Computed values

| Compound | Space group | System | Functional | Remark | Result | measured |
|---|---|---|---|---|---|---|
| CuAgCdGeSe2Te2 | P1 | +1% uniaxial strain along [010] | PBEsol | - | strain energy per atom 0.232 meV per atom; uniaxial stress σ (positive in tension) 0.300 GPa | - |
| Cu2SiSe3 | Cc | -1.6% biaxial strain in the (010) plane | r2SCAN | - | hole conductivity effective mass (directional harmonic mean) 0.308 m_e; strain energy per atom 4.587 meV per atom; mean in-plane normal stress in the tension-positive convention -2.146 GPa | - |
| HfVS₃Te | P3m1 | - | PBEsol | - | density of states within about 0.2 eV of the Fermi energy 0.441 states/eV per atom; near-E_F spin polarization 69.76 %; largest local magnetic moment (spin contribution) 1.167 μ_B | - |
| Sr4Cr3O10 | I4/mmm | +1.6% biaxial strain in the (001) plane | r2SCAN | not the ground state | magnetic moment per atom 0.35 Bohr magnetons per atom | - |
| TiMoN₂ | P6₃/mmc | shear strain of +1.5% between the [11̄00] and [0001] directions | r2SCAN | - | average nearest-neighbor distance ⟨d_NN⟩ 2.144 Å; shortest bond length from N to its first coordination sphere 2.139 Å; maximum first-shell N–neighbour separation r_max 2.184 Å | - |
| Fe₃B | I4̄2m | - | PET-OMat-S (machine-learned potential) | - | enthalpy of formation -0.20 eV atom⁻¹ | - |
| PdTi₂Te₄ | C2/m | - | r2SCAN | - | computed E_g 0.00 eV | - |
| HfPdMn | I4mm | - | PBEsol+SOC | not the ground state | density of states within about 0.2 eV of the Fermi energy 0.666 states/eV per atom; largest local magnetic moment (spin contribution) 3.333 μ_B; largest magnitude of the atomic orbital moment μ_L 0.026 μ_B | - |
| La2Ni2SnSiAs2 | P4mm | - | PBEsol | - | enthalpy of formation -0.83 eV atom⁻¹ | - |
| Ni₅Au₂Sn | I4/mmm | - | r2SCAN | doubtful: it includes the strain energy of another functional's geometry | enthalpy of formation 0.03 eV atom⁻¹ | - |
| WReS₂Te₂ | Cm | pressure: 2 GPa | HISS | - | computed E_g 0.00 eV | - |
| UNiP₂ | P4/nmm | (001) biaxial strain, ε = +1% | PBEsol | - | ε_zz (z normal to the (001) plane) -1.244 % | - |
| TeBr | C2/m | +1.12% shear strain between [010] and [100] | LDA | - | computed smallest direct gap 0.703 eV | - |
| TaNbSSe3 | P-3m1 | at 8 GPa | r2SCAN+D3(BJ) | - | lattice constant a 3.343 Å; unit-cell edge length c 23.71 Å; mass per unit volume 7.858 g/cm³; average nearest-neighbor distance ⟨d_NN⟩ 2.517 Å; mean Nb-site bond distance (CN = 6) 2.505 Å | - |
| GaBiS₂ | C2/c | - | MACE-MPA-0 (machine-learned potential) | - | enthalpy of formation -0.43 eV atom⁻¹ | - |
| Mg₂SnSe₄ | Fd3̄m | (001)-plane biaxial strain: +1.6%, cell clamped out of plane | MS0 | - | strain energy per atom 4.616 meV per atom; mean in-plane normal stress in the tension-positive convention 1.933 GPa | - |
| KNiO6I | P312 | +2.4% uniaxial strain along [0001] | r2SCAN | - | strain energy per atom 0.961 meV per atom; uniaxial stress σ (positive in tension) 1.257 GPa | - |
| HfTi₃P₂ | I4mm | - | r2SCAN+SOC | - | atomic volume 15.4 Å³ per atom | - |
| Co₂Se₃ | P2₁/m | under uniaxial strain of +1% in the [001] direction | AM05 | - | density of states within about 0.2 eV of the Fermi energy 0.753 states/eV per atom | - |
| CaIrO3 | P6322 | +1% biaxial strain in the (0001) plane | HISS | - | atomic volume 13.6 Å³ per atom | unstrained CaIrO3 (Cmcm): volume 11.34 Å³/atom (diffraction) |
| VNiSi | P6₃/mmc | - | r2SCAN | - | bulk modulus B_0 219 GPa | - |
| CdTeMoO₆ | P2₁2₁2 | - | G0W0+BSE | - | lowest direct exciton binding energy 0.922 eV; spectral position of the lowest-energy bright exciton 3.969 eV; refractive index n at 589 nm with electron-hole interaction 2.225 | - |
| InAl₄Sb₄As | I4̄ | - | RS-DDH | - | computed smallest direct gap 1.561 eV | - |
| Zn₂Hg₂STe₃ | P3m1 | - | HSE06 | - | computed smallest direct gap 0.307 eV; hole conductivity effective mass (directional harmonic mean) 0.140 m_e | - |